Computed values

Zr<sub>2</sub>InN (P6<sub>3</sub>/mmc, No. 194), uniaxial strain ε = +1% along [0001] / CHGNet 0.3.0 (machine-learned potential) / volume: 18.0 Å³/atom
Ti<sub>2</sub>Pd<sub>2</sub>InSb (Ama2, No. 40), at 2.5 gigapascals / DFT (r2SCAN) / volume: 19.3 Å³/atom
VPt<sub>7</sub> (Fm-3m, No. 225) / optPBE-vdW / volume: 15.6 Å³/atom
TiNi<sub>5</sub>Cu<sub>2</sub> (I4/mmm, No. 139) / DFT (r2SCAN) / volume: 11.2 Å³/atom
NbReSTe3 (P3m1, No. 156) / optPBE-vdW / volume: 25.1 Å³/atom
Al<sub>5</sub>As<sub>4</sub>Sb (Imm2, No. 44), biaxially strained by +3.6% in the (001) plane / GFN1-xTB (tight binding) / volume: 22.8 Å³/atom
IrSi (P2<sub>1</sub>/c, No. 14), biaxially strained by -1.2% in the (001) plane / PET-OMat-S (machine-learned potential) / volume: 14.0 Å³/atom; vs experiment: unstrained IrSi (Pnma): volume = 13.99 Å³/atom (diffraction)
BaCa<sub>2</sub>ScO<sub>4</sub>F (I4/mcm, No. 140) / SevenNet-0 (machine-learned potential) / volume: 15.0 Å³/atom
InGa<sub>2</sub>NAs<sub>2</sub> (P3m1, No. 156) / DFT (r2SCAN) / volume: 20.6 Å³/atom
NbP<sub>2</sub> (C2/m, No. 12) / PET-MAD-S 1.6 (machine-learned potential) / volume: 16.1 Å³/atom
monoclinic BaBiO<sub>3</sub> (C2/m, No. 12) / hybrid DFT (HSE06) / volume: 16.4 Å³/atom; vs experiment: volume = 16.35 Å³/atom (diffraction)
CuGa<sub>4</sub>AlTe<sub>8</sub> (P-42m, No. 111), uniaxial strain ε = +1.5% along [001] / hybrid DFT (HSE06) / volume: 30.6 Å³/atom